Within optPBE-vdW, AsNa2S2ScSe2 in P2/m is found to have an average electron effective mass of 0.28 m_e.

Cu4IrNb in F-43m was studied in LDA, where its lowest zone-center optical phonon frequency (negative if imaginary) equals 109.1 cm^-1.

Hf3B2 in P4/mbm was studied in MS1, where its DOS within ~0.2 eV of EF equals 0.832 states/eV per atom.

C3H8ClNO4 in P2_1/c (at 2 GPa) was studied in HSE06+D3, where its maximum first-shell bond length around nitrogen equals 1.028 Å and its change in cell volume equals -9.070 %.

Within LDA, SnU in R-3m (remark: doubtful: it includes the strain energy of another functional's geometry) is found to have an energy relative to the P4/mmm phase of -25.45 meV per atom.

AgAlScZn in F-43m (using the ScCuZnAl cell parameters) was studied in HSE12, where its DOS within ~0.2 eV of EF equals 0.221 states/eV per atom, its average vF equals 10.52 10⁵ m/s, its G_VRH equals 55.76 GPa, its Hill Young's modulus EH equals 147.9 GPa, its single-crystal elastic constant C11 equals 177.8 GPa and its single-crystal elastic constant C12 equals 124.5 GPa.

AlCdInS2Te2 in C2 was studied in PBEsol, where its direction-averaged hole mass mh (harmonic mean) equals 0.295 m_e.

NOP in Cc was studied in AM05, where its direction-averaged hole mass mh (harmonic mean) equals 1.394 m_e, its G_VRH equals 51.26 GPa, its Hill Young's modulus EH equals 116.7 GPa, its Voigt-Reuss-Hill Poisson ratio ν_VRH equals 0.138 and its polycrystalline P-wave velocity equals 6.698 km/s.

Cl5CsFTcTl in Imm2 was studied in HSE06 (remark: doubtful: the run may have ended in a false, metastable or unconverged electronic or spin state), where its DOS within ~0.4 eV of EF equals 0.343 states/eV per atom.

Ga2Ru in P4/mmm was studied in r²SCAN, where its calculated density equals 8.195 g/cc, its mean nearest-neighbour (NN) spacing equals 2.541 Å, its length of lattice vector a equals 2.993 Å, its unit-cell edge length c equals 5.440 Å and its ⟨d⟩ from the Ga site to its 5 NNs equals 2.561 Å.

Within r2SCAN+D3(BJ), AsFBr2 in Cm (remark: doubtful) is found to have an average electron effective mass of 1.00 m_e.

Within PBEsol, a sheet of CoCl2 is found to have a largest local spin magnetic moment μ_spin of 2.430 μ_B.

Within GW (G0W0 from PBEsol), HgCl2 in P-3m1 is found to have a theoretical minimum direct band gap of 3.589 eV. Experiment gives HgCl2 (Pnma) an optical gap of 4.45 eV (300 K, optical absorption edge).

Cl6MgTi in P-3 was studied in mBEEF, where its theoretical energy band gap equals 2.33 eV.

BaNiP4Pd in I-4m2 was studied in r2SCAN+rVV10, where its DOS within ~0.2 eV of EF equals 0.356 states/eV per atom.

AgBi6Co in R-3 was studied in HISS+SOC, where its mean atomic volume equals 28.3 Å³ per atom.

Within r²SCAN, AgGa2PSe2 in I-4m2 (+1% biaxial (001) strain at constant perpendicular cell length) is found to have a theoretical energy band gap of 0.65 eV.

CsYHgSe3 in Cmcm (+1.5% uniaxial strain along [010]) was studied in PBEsol, where its mean atomic volume equals 30.8 Å³ per atom. Experiment gives unstrained CsYHgSe3 (Cmcm) a volume of 30.65 Å³/atom (153 K, diffraction).

CS14 in R-3m was studied in rVV10, where its lowest zone-center optical phonon frequency (negative if imaginary) equals 34.87 cm^-1.

Within HSE06+BSE, HI2La in R3m (remark: doubtful) is found to have a binding energy of the lowest zero-momentum exciton of 0.478 eV, a lowest optically allowed excitonic transition energy of 3.535 eV and a n(589 nm) with excitonic effects of 2.423.

HgPb3Se2Te2 in Cmmm (+2.4% biaxial strain in the (010) plane, other dimensions held) was studied in GFN1-xTB (tight binding), where its E_strain equals 22.98 meV per atom and its mean in-plane stress (negative in compression) equals 5.245 GPa.

Within r²SCAN, pyrochlore Lu2Mn2O7 (at 4 GPa) is found to have a magnetization M of 0.55 μB per atom. As measured, Lu2Mn2O7 (Fd-3m) at ambient pressure has a saturation moment per atom of 0.4727 μB (powder, 5 K, magnetization versus field).

O8P2PbTi in C2/m was studied in MACE-MPA-0 (machine-learned potential), where its formation energy from the elements equals -2.52 eV/atom.

BiF3 in Cmcm was studied in G0W0+BSE, where its median optical transition energy equals 7.858 eV.

Within TASK, Al3Ga5S3Se5 in P3m1 (at 1.5 GPa) is found to have an average electron effective mass of 0.75 m_e.

As3Li4PSr4 in Pm (at 3 GPa) was studied in mBJ, where its theoretical energy band gap equals 1.58 eV.

Within r²SCAN, PdPt3Ta6Zr6 in R3 is found to have a mean atomic volume of 18.6 Å³ per atom.

Within r²SCAN, Hg5MgS6 in R32 is found to have an average electron effective mass of 0.07 m_e.

Within PBEsol, Cs2Cu2Te4Zr in C222 is found to have a mean atomic volume of 32.8 Å³ per atom.

Within PBEsol, cubic BaFeO3 in Pm-3m (-1.2% uniaxial deformation along [001]) is found to have a DOS within ~0.2 eV of EF of 0.222 states/eV per atom, a near-EF spin polarization of -18.77 %, a largest local spin magnetic moment μ_spin of 2.695 μ_B, an E_strain of 1.126 meV per atom and a uniaxial tensile stress (negative in compression) of -2.550 GPa.

51R-CSi was studied in SevenNet-l3i5 (machine-learned potential), where its mean atomic volume equals 10.5 Å³ per atom. Measurements on CSi (R3m) find a volume of 10.34 Å³/atom (51-layer polytype, diffraction).

Within SevenNet-0 (machine-learned potential), Al2CCe2Ru2 in C2/m (-1.5% strain along the [100] axis, no transverse cell relaxation) is found to have an E_strain of 1.512 meV per atom and a uniaxial tensile stress (negative in compression) of -1.693 GPa.